r2SCAN run on ScRbO2 in R-3m finished: volume = 16.6 Å³/atom; vs expt.: ScRbO2 (P63/mmc): volume = 14.63 Å³/atom (diffraction)
PBEsol run on NiCo₂Mo₃ in P6̄m2, No. 187 (remark: without LO-TO splitting) finished: highest zone-center phonon frequency = 247 cm-1
HSE06 run on ZnNb₅ in Cmmm, No. 65 finished: formation energy = 0.00 eV/atom
r2SCAN run on PtS in P42/mmc finished: volume = 18.7 Å³/atom; vs expt.: volume = 18.36 Å³/atom (diffraction)
r2SCAN run on Ba2OTe in P4/nmm, on the lattice of Sr2OTe (remark: doubtful: two programs disagree under PBEsol; without LO-TO splitting) finished: highest zone-center phonon frequency = 434 cm-1
r2SCAN+D3(BJ) run on Pd₅ScP in P4/mmm, No. 123 finished: density of states within about 0.2 eV of the Fermi level = 0.242 states/eV per atom
HSE06 run on CdLiP in R3̄m, No. 166 finished: computed smallest direct gap = 1.575 eV; vs expt.: CdLiP (half-Heusler, F-43m): band gap = 1.3 eV
r2SCAN run on Ti₃N₂ in R3̄c, No. 167 finished: density of states within about 0.2 eV of the Fermi level = 0.404 states/eV per atom
HSE12s run on Mg2CdHg4S7 in R3m finished: computed smallest direct gap = 1.190 eV
r2SCAN run on V₂YLaO₈ in I4̄m2, No. 119 finished: density = 4.441 g/cm³, mean distance to the nearest neighbour = 1.827 Å, lattice constant a = 7.301 Å, lattice constant c = 6.422 Å, mean distance from La to its 8 nearest neighbours = 2.476 Å, mean distance from Y to its 8 nearest neighbours = 2.406 Å
r2SCAN run on LiNbO2 in P63/mmc, +2.4% biaxial strain in the (11-20) plane, other dimensions held finished: mean distance to the nearest neighbour = 2.144 Å, shortest distance from Nb to its first shell of neighbours = 2.145 Å, longest distance from Nb to its first shell of neighbours = 2.168 Å
PBEsol run on Cs₃FBr₂ in P3̄m1, No. 164 finished: formation energy = -2.12 eV/atom
SevenNet-l3i5 (machine-learned potential) run on Sn₄PbMgSe₆ in P2/m, No. 10, strained +1.2% in shear between [001] and [010] finished: energy relative to the unstrained cell = 0.373 meV/atom, shear stress = 0.366 GPa
PET-OMAD-S+D3(BJ) (machine-learned potential) run on Ba2CdH6 in Fm-3m finished: bulk modulus = 41 GPa
vdW-DF2 run on CuMo₂Ti₂ in I4/mmm, No. 139 (remark: doubtful: it includes the strain energy of another functional's geometry) finished: formation energy = -0.08 eV/atom
PET-MAD-S 1.6 (machine-learned potential) run on HfAsP in P4/nmm, No. 129 finished: volume = 17.4 Å³/atom
LDA run on HgCa₃F₈ in Pm3̄m, No. 221 finished: mean electron effective mass = 0.62 m_e
PBEsol+DMFT run on Al₃Pd₂Nb in P4/mmm, No. 123 finished: largest lasting moment of a d shell in the paramagnet = 0.111 μB, largest instantaneous moment of a d shell = 1.715 μB, mass enhancement of the quasiparticles = 1.049
LDA run on Rb₃OI in Pm3̄m, No. 221 (remark: without LO-TO splitting) finished: highest zone-center phonon frequency = 181 cm-1
PET-MAD-S 1.6 (machine-learned potential) run on PbCl₃ in Fm3̄m, No. 225 finished: volume = 38.8 Å³/atom
HSE06 run on RhGdH₆ in R3̄m, No. 166 finished: net magnetic moment = 0.88 μB/atom
LDA run on W in Pm3̄n, No. 223, +1% [110] uniaxial strain, lateral dimensions fixed finished: density of states within about 0.2 eV of the Fermi level = 0.321 states/eV per atom
HSE06 run on SnCdCu₂SSe₃ in Cm, No. 8, +2% [010] uniaxial strain finished: computed band gap = 0.77 eV
r2SCAN run on SnSi₃ in P6̄m2, No. 187 finished: volume = 23.4 Å³/atom
PBEsol run on RbCl2 in I4/mmm finished: lowest optical phonon at the zone centre (negative if imaginary) = 22.69 cm⁻¹
rVV10 run on WMo3S8 in P-6m2, +3.38% shear strain between [1-100] and [0001] finished: energy relative to the unstrained cell = 0.886 meV/atom, shear stress = 0.429 GPa
rVV10 run on CoO₂ in R3̄m, No. 166 finished: net magnetic moment = 0.31 μB/atom
LDA run on Ge5Se4Te in I4/mmm finished: volume = 22.0 Å³/atom
PBEsol run on Zn₃Au₂IrZr₃ in P6̄2m, No. 189 finished: phonon-limited resistivity at 300 K = 60.4 μΩ cm
PBEsol run on Rb₂HOBr in P2₁/m, No. 11, -0.5% [001] uniaxial strain finished: lowest optical phonon at the zone centre (negative if imaginary) = 33.87 cm⁻¹, mean electronic relative permittivity = 2.610, long-wavelength refractive index (mean over directions) = 1.616
HSE06 run on BaCO₃ in Imm2, No. 44 finished: computed smallest direct gap = 6.015 eV
r2SCAN run on MnOsAl in P4/nmm, +1% uniaxial strain along [100] (remark: without LO-TO splitting) finished: highest zone-center phonon frequency = 392 cm-1